We ran r²SCAN on Ge₅S₂Se₃ (space group C2/m, #12) and found that its unit-cell edge length a is 12.97 Å, its b lattice parameter is 3.912 Å, its c-axis lattice parameter is 9.560 Å, its ρ is 5.225 g cm⁻³, its mean nearest-neighbour (NN) spacing is 2.725 Å and its conventional unit cell angle β is 119.5 degrees.

We ran PBE on a freestanding sheet of iron telluride and found that its unit-cell edge length a is 3.619 Å, its mean nearest-neighbour (NN) spacing is 2.570 Å and its geometric thickness (center to center of the outermost atoms) is 3.680 Å.

We ran PBEsol on Sn₂GeTe₃ (space group P3̄m1, #164) and found that its unit-cell edge length a is 4.323 Å, its c-axis lattice parameter is 10.85 Å, its ρ is 6.555 g cm⁻³, its mean nearest-neighbour (NN) spacing is 3.056 Å, its shortest bond length from Te to its first coordination sphere is 2.982 Å and its longest Te–X distance (X = first-shell neighbor) is 3.137 Å.

We ran PBEsol on SrCaTi₂O₆ (space group I4̄2m, #121) and found that its unit-cell edge length a is 5.413 Å, its c-axis lattice parameter is 7.814 Å, its ρ is 4.634 g cm⁻³ and its mean nearest-neighbour (NN) spacing is 2.059 Å.

We ran PBEsol on zirconium titanate (space group Pmma, #51) ((001) in-plane biaxial strain of -1.5%) and found that its unit-cell edge length a is 3.835 Å, its b lattice parameter is 3.821 Å, its c-axis lattice parameter is 10.36 Å, its ρ is 4.444 g cm⁻³, its mean nearest-neighbour (NN) spacing is 1.979 Å and its shortest bond length from Zr to its first coordination sphere is 2.006 Å. In the lab, unstrained ZrTiO4 (orthorhombic, Pbcn) shows a density of 5.15 g/cm³ (theoretical density from unit cell).

When Cd₄SeTe₃ (space group P3m1, #156) ((0001) in-plane biaxial strain of +2%) is calculated with r²SCAN, the unit-cell edge length a is 4.652 Å, the c-axis lattice parameter is 14.70 Å, the ρ is 5.494 g cm⁻³, the mean nearest-neighbour (NN) spacing is 2.791 Å, the shortest bond length from Se to its first coordination sphere is 2.669 Å and the longest Se–X distance (X = first-shell neighbor) is 2.769 Å.

We ran PBE on MgZnO₂ (space group C2/m, #12) and found that its unit-cell edge length a is 10.08 Å, its b lattice parameter is 3.039 Å, its c-axis lattice parameter is 5.251 Å, its ρ is 5.105 g cm⁻³, its mean nearest-neighbour (NN) spacing is 2.134 Å and its conventional unit cell angle β is 100.1 degrees.

When potassium stannate (space group Pnma, #62) is calculated with PBEsol, the unit-cell edge length a is 5.760 Å, the b lattice parameter is 10.34 Å, the c-axis lattice parameter is 6.974 Å, the ρ is 3.918 g cm⁻³, the mean nearest-neighbour (NN) spacing is 2.214 Å and the shortest bond length from K to its first coordination sphere is 2.632 Å. When K2SnO3 (Pnma) is measured, a = 5.74, b = 10.34, c = 7.14 Å (diffraction, on the paper's own axes) and the density is 3.83 g/cm³ (X-ray density, X-ray diffraction).

When Mo₂SSe₂Te (space group P3m1, #156) (P3m1 chemical order, 23% hetero-pairs) is calculated with rev-vdW-DF2, the unit-cell edge length a is 3.328 Å, the c-axis lattice parameter is 13.13 Å, the ρ is 6.716 g cm⁻³ and the mean nearest-neighbour (NN) spacing is 2.535 Å.

We ran PBE+U on NaMnTaO₅ (space group C2/c, #15) and found that its unit-cell edge length a is 7.023 Å, its b lattice parameter is 9.311 Å, its c-axis lattice parameter is 7.461 Å and its conventional unit cell angle β is 115.7 degrees.

We ran PBE on SnTeO4 (space group Cmmm) and found that its unit-cell edge length a is 7.035 Å, its b lattice parameter is 7.051 Å, its c-axis lattice parameter is 3.328 Å, its ρ is 6.243 g cm⁻³ and its mean nearest-neighbour (NN) spacing is 2.121 Å.

We ran PBEsol on Zr₃Nb₂O₁₀ (space group C2/m, #12) and found that its unit-cell edge length a is 11.78 Å, its b lattice parameter is 3.557 Å, its c-axis lattice parameter is 8.683 Å, its ρ is 6.508 g cm⁻³, its mean nearest-neighbour (NN) spacing is 2.153 Å and its conventional unit cell angle β is 119.7 degrees.

When InAlN₂ (space group P3m1, #156) ((0001) in-plane biaxial strain of -1%) is calculated with PBE, the unit-cell edge length a is 3.303 Å, the c-axis lattice parameter is 5.537 Å, the ρ is 5.389 g cm⁻³, the mean nearest-neighbour (NN) spacing is 1.962 Å, the shortest bond length from N to its first coordination sphere is 1.876 Å and the longest N–X distance (X = first-shell neighbor) is 2.201 Å.

When HfCo3B2 (space group R-3m) is calculated with PBE, the unit-cell edge length a is 8.350 Å and the c-axis lattice parameter is 9.040 Å. In the lab, HfCo3B2 (R-3m) shows a = 8.382, c = 9.114 Å (polycrystal, powder XRD).

We ran PBE on HoB2 (space group P6/mmm) (+2% biaxial strain in the (0001) plane) and found that its unit-cell edge length a is 3.328 Å, its c-axis lattice parameter is 3.826 Å, its ρ is 8.440 g cm⁻³, its mean nearest-neighbour (NN) spacing is 2.185 Å, its shortest bond length from B to its first coordination sphere is 1.922 Å and its longest B–X distance (X = first-shell neighbor) is 1.922 Å. As measured, unstrained HoB2 (AlB2 type, P6/mmm) has a = 3.281, c = 3.813 Å (polycrystal, X-ray diffraction). As measured, unstrained HoB2 (hexagonal, P6/mmm) has a density of 8.72 g/cm³ (theoretical density).

When W₃Ag (space group P2/m, #10) (2.5 GPa) is calculated with PBE, the unit-cell edge length a is 2.692 Å, the b lattice parameter is 4.541 Å, the c-axis lattice parameter is 5.415 Å, the ρ is 16.82 g cm⁻³, the mean nearest-neighbour (NN) spacing is 2.692 Å and the shortest bond length from W to its first coordination sphere is 2.692 Å.

We ran PBEsol on Hf₂GeSiTe₂ (space group P4̄m2, #115) and found that its unit-cell edge length a is 3.692 Å, its ρ is 9.355 g cm⁻³ and its mean nearest-neighbour (NN) spacing is 2.768 Å.

When AuGa3 (space group Pm-3n) (at 10 GPa) is calculated with r²SCAN, the unit-cell edge length a is 5.032 Å, the ρ is 10.59 g cm⁻³, the mean nearest-neighbour (NN) spacing is 2.590 Å, the shortest bond length from Au to its first coordination sphere is 2.813 Å, the longest Au–X distance (X = first-shell neighbor) is 2.813 Å and the volume change is -9.766 %.

We ran PBEsol on MnTiO3 (space group R3c) (-2.25% biaxial strain in the (0001) plane) and found that its unit-cell edge length a is 5.002 Å, its c-axis lattice parameter is 14.15 Å, its ρ is 4.899 g cm⁻³, its mean nearest-neighbour (NN) spacing is 1.911 Å, its shortest bond length from Mn to its first coordination sphere is 2.021 Å and its longest Mn–X distance (X = first-shell neighbor) is 2.161 Å. Experiment gives unstrained MnTiO3 (II, R3c) a = 5.205, c = 13.699 Å (298 K). Experiment gives unstrained MnTiO3 (LiNbO3 structure (MnTiO3-II), R3c) a density of 4.68 g/cm³.

When alpha-tin (space group Fd3̄m, #227) (6 GPa) is calculated with LDA, the unit-cell edge length a is 6.258 Å, the ρ is 6.435 g cm⁻³, the mean nearest-neighbour (NN) spacing is 2.710 Å, the shortest bond length from Sn to its first coordination sphere is 2.710 Å, the longest Sn–X distance (X = first-shell neighbor) is 2.710 Å and the volume change is -9.804 %. In the lab, Sn (grey, diamond, Fd-3m) at ambient pressure shows a density of 5.75 g/cm³ (298 K). In the lab, Sn (α, diamond, Fd-3m) at ambient pressure shows a = 6.489 Å (below 13 C).

When BiSbTe3 (space group R3m) (+2.25% uniaxial strain along [1-100]) is calculated with PBE+D3(BJ), the unit-cell edge length a is 4.390 Å, the c-axis lattice parameter is 29.68 Å, the ρ is 7.278 g cm⁻³, the mean nearest-neighbour (NN) spacing is 3.062 Å, the shortest bond length from Te to its first coordination sphere is 3.009 Å and the longest Te–X distance (X = first-shell neighbor) is 3.239 Å.

When lithium indium telluride (space group P3m1, #156) ((0001) in-plane biaxial strain of +1.5%) is calculated with PBEsol, the unit-cell edge length a is 4.575 Å, the c-axis lattice parameter is 7.190 Å, the ρ is 4.803 g cm⁻³, the mean nearest-neighbour (NN) spacing is 2.730 Å, the shortest bond length from Te to its first coordination sphere is 2.666 Å and the longest Te–X distance (X = first-shell neighbor) is 2.919 Å. In the lab, unstrained LiInTe2 (tetragonal, I-42d) shows a density of 4.87 g/cm³.

We ran r²SCAN on NbW₂Ta (space group P2/m, #10) ((001) in-plane biaxial strain of -1.6%) and found that its unit-cell edge length a is 2.760 Å, its b lattice parameter is 4.481 Å, its c-axis lattice parameter is 5.446 Å, its ρ is 16.01 g cm⁻³, its mean nearest-neighbour (NN) spacing is 2.760 Å and its shortest bond length from W to its first coordination sphere is 2.760 Å.

We ran PBEsol on scandium aluminate (space group I4/mcm, #140) (16 GPa) and found that its unit-cell edge length a is 4.964 Å, its c-axis lattice parameter is 7.086 Å, its ρ is 4.563 g cm⁻³ and its mean nearest-neighbour (NN) spacing is 1.873 Å. Experimentally, ScAlO3 (perovskite, Pnma) at ambient pressure has a density of 4.28 g/cm³.